Simulation summary

- Sb (I4$_{1}$/amd, #141): GGA-PBE (remark: without LO-TO splitting) top zone-centre optical mode 92 cm⁻¹ [experiment: Sb (R-3m): highest zone-centre phonon = 155.8 cm⁻¹ (single crystal, 7 K, femtosecond pump-probe reflectivity)]
- Zn$_{5}$HgSe$_{5}$Te (P3m1, #156): Stillinger-Weber (force field) (remark: without LO-TO splitting) top zone-centre optical mode 327 cm⁻¹
- ScAlO3 (C2/m), +1.6% biaxial strain in the (001) plane: GGA-PBEsol (remark: without LO-TO splitting) top zone-centre optical mode 766 cm⁻¹
- Al$_{5}$P$_{3}$As$_{2}$ (I$\bar{4}$m2, #119), -0.75% biaxial strain in the (110) plane: GGA-PBEsol (remark: without LO-TO splitting) top zone-centre optical mode 453 cm⁻¹
- MgZn (P$\bar{6}$m2, #187), +1.5% biaxial strain in the (0001) plane: DFT-LDA (remark: without LO-TO splitting) top zone-centre optical mode 265 cm⁻¹
- RbBiTe$_{2}$ (P6$_{3}$/mmc, #194): GGA-PBE (remark: without LO-TO splitting) top zone-centre optical mode 133 cm⁻¹
- InGaPAs (P3m1, #156): PET-OMAD-S (machine-learned potential) (remark: without LO-TO splitting) top zone-centre optical mode 331 cm⁻¹
- SnGe$_{7}$Si$_{2}$ (R3m, #160): PET-MAD-S 1.6 (machine-learned potential) (remark: without LO-TO splitting) top zone-centre optical mode 453 cm⁻¹
- SrCuOS (Cmcm, #63): MACE-MPA-0 (machine-learned potential) (remark: without LO-TO splitting) top zone-centre optical mode 479 cm⁻¹
- In$_{3}$GaSbP$_{3}$ (R3m, #160), -0.5% biaxial strain in the (0001) plane: r2SCAN meta-GGA (remark: without LO-TO splitting) top zone-centre optical mode 314 cm⁻¹
- Pb$_{2}$SSe (P4/mmm, #123), +3% uniaxial strain along [001], other dimensions held: WC (remark: without LO-TO splitting) top zone-centre optical mode 97 cm⁻¹
- PbSnMgS3 (I4mm): PET-OMAD-S (machine-learned potential) (remark: without LO-TO splitting) top zone-centre optical mode 324 cm⁻¹
- Bi$_{2}$Te$_{2}$S (R$\bar{3}$m, #166): DFT-LDA (remark: without LO-TO splitting) top zone-centre optical mode 196 cm⁻¹
- rock salt SnAs: GGA-PBE (remark: without LO-TO splitting) top zone-centre optical mode 81 cm⁻¹
- TaNbP$_{2}$ (Imm2, #44): GGA-PBE (remark: without LO-TO splitting) top zone-centre optical mode 392 cm⁻¹
- SbB$_{7}$N$_{8}$ (Amm2, #38): GFN1-xTB (tight binding) (remark: without LO-TO splitting) top zone-centre optical mode 1542 cm⁻¹
- GeSiO$_{4}$ (Cmmm, #65), on the lattice of SnSiO4: GGA-PBEsol (remark: without LO-TO splitting) top zone-centre optical mode 710 cm⁻¹
- TiTaMo$_{4}$ (Amm2, #38): EAM (force field) (remark: without LO-TO splitting) top zone-centre optical mode 293 cm⁻¹
- cuprite (Cu$_{2}$O), +1.2% biaxial strain in the (110) plane: GGA-PBEsol (remark: without LO-TO splitting) top zone-centre optical mode 656 cm⁻¹ [experiment: unstrained Cu2O (Pn-3m): highest zone-centre phonon = 79 meV (Γ4- (Γ15-) mode)]
- B2 AuZn (Pm-3m): GGA-PBE (remark: without LO-TO splitting) top zone-centre optical mode 130 cm⁻¹
- CdI$_{2}$, two-dimensional crystal, +1% biaxial strain in its plane: MACE-MPA-0 (machine-learned potential) (remark: without LO-TO splitting) top zone-centre optical mode 130 cm⁻¹
- zinc blende GaSb: r2SCAN meta-GGA (remark: without LO-TO splitting) top zone-centre optical mode 224 cm⁻¹ [experiment: highest zone-centre phonon = 226 cm⁻¹ (by Raman scattering, on a bulk sample)]
- In$_{2}$HfTaSi$_{2}$ (P$\bar{3}$m1, #164): SevenNet-0 (machine-learned potential) (remark: without LO-TO splitting) top zone-centre optical mode 211 cm⁻¹
- WS2 (P63/mmc), +1.2% biaxial strain in the (0001) plane: r²SCAN+D3(BJ)-ATM (remark: without LO-TO splitting) top zone-centre optical mode 436 cm⁻¹ [experiment: WS2 (P63/mmc): highest zone-centre phonon = 438 cm⁻¹ (at 300 K, by infrared reflectance, on a pressed pellet)]
- YAlN$_{2}$ (R3m, #160): PET-OMat-S (machine-learned potential) (remark: without LO-TO splitting) top zone-centre optical mode 690 cm⁻¹
- Au$_{4}$InSn (R3, #146): PET-OMAD-S (machine-learned potential) (remark: without LO-TO splitting) top zone-centre optical mode 180 cm⁻¹
- Co$_{2}$PBr (P$\bar{6}$m2, #187), -0.5% biaxial strain in the (0001) plane: MACE-MPA-0 (machine-learned potential) (remark: without LO-TO splitting) top zone-centre optical mode 271 cm⁻¹
- MgTe (F$\bar{4}$3m, #216): PBE+D3(BJ) (remark: without LO-TO splitting) top zone-centre optical mode 247 cm⁻¹ [experiment: MgTe (phase not stated): zone-centre TO phonon = 235 cm⁻¹ (300 K, Raman spectroscopy)]
- Li$_{8}$SrCdB$_{4}$O$_{12}$ (P2/m, #10): MACE-MPA-0 (machine-learned potential) (remark: without LO-TO splitting) top zone-centre optical mode 1307 cm⁻¹
- Si$_{2}$CGe (I$\bar{4}$2d, #122), -1.5% biaxial strain in the (100) plane: PET-OMat-S (machine-learned potential) (remark: without LO-TO splitting) top zone-centre optical mode 707 cm⁻¹
- InTe-II: GGA-PBE (remark: without LO-TO splitting) top zone-centre optical mode 78 cm⁻¹
- NbBi (I4$_{1}$md, #109), +1.6% biaxial strain in the (001) plane, other dimensions held: PET-MAD-S 1.6 (machine-learned potential) (remark: without LO-TO splitting) top zone-centre optical mode 209 cm⁻¹